Calculated properties

| Compound | Space group | System | Theory | Remark | Highest Γ-point phonon frequency [1/cm] | measured |
|---|---|---|---|---|---|---|
| Hf3SiO8 | P-43m | - | r²SCAN | without LO-TO splitting | 836 | - |
| ScLuB2O6 | R-3 | -0.5% axial strain in the [0001] direction | GGA-PBEsol | without LO-TO splitting | 1228 | - |
| CaPdF6 | Fm-3m | - | SevenNet-l3i5 (machine-learned potential) | without LO-TO splitting | 634 | - |
| SiSe2 | Ibam | at 8 GPa | r²SCAN+D3(BJ) | without LO-TO splitting | 527 | SiSe2 (bulk chain structure of edge-sharing tetrahedra, Ibam) at ambient pressure: highest zone-centre phonon = 515 cm⁻¹ (Raman) |
| AlZn2Ba2 | Immm | fixed Sr2Zn2Al cell | PET-MAD-S 1.6 (machine-learned potential) | without LO-TO splitting | 300 | - |
| CdMg2S2Se | Cmc21 | - | r²SCAN | without LO-TO splitting | 345 | - |
| CrNb3C4 | Pm-3m | +2% (001) biaxial strain, out-of-plane dimension fixed | HSE | without LO-TO splitting | 622 | - |
| rock-salt scandium monoselenide | Fm-3m | biaxially strained by +1.5% in the (110) plane | LDA | without LO-TO splitting | 257 | - |
| GaIn2Ag3Te6 | C2 | - | SevenNet-0 (machine-learned potential) | without LO-TO splitting | 175 | - |
| rock-salt indium mononitride | - | +3% axial strain in the [110] direction | GGA-PBEsol | without LO-TO splitting | 323 | InN (F-43m): highest zone-centre phonon = 457 cm⁻¹ (film, Raman scattering) |
| AlPt2Ti3 | P4/mmm | - | HSE | without LO-TO splitting | 325 | - |
| Rb2PdO2 | Cmc21 | on the lattice of K2PdO2 | r²SCAN | without LO-TO splitting | 563 | - |
| Ag2RbFrTe2 | P-3m1 | - | HISS | without LO-TO splitting | 132 | - |
| MoSiGe | P3_212 | - | GGA-PBEsol | without LO-TO splitting | 356 | - |
| dicobalt carbide | Pnnm | +2.4% axial strain in the [100] direction | MACE-MPA-0 (machine-learned potential) | without LO-TO splitting | 500 | - |
| RuMoW2 | Fm-3m | - | r²SCAN | without LO-TO splitting | 228 | - |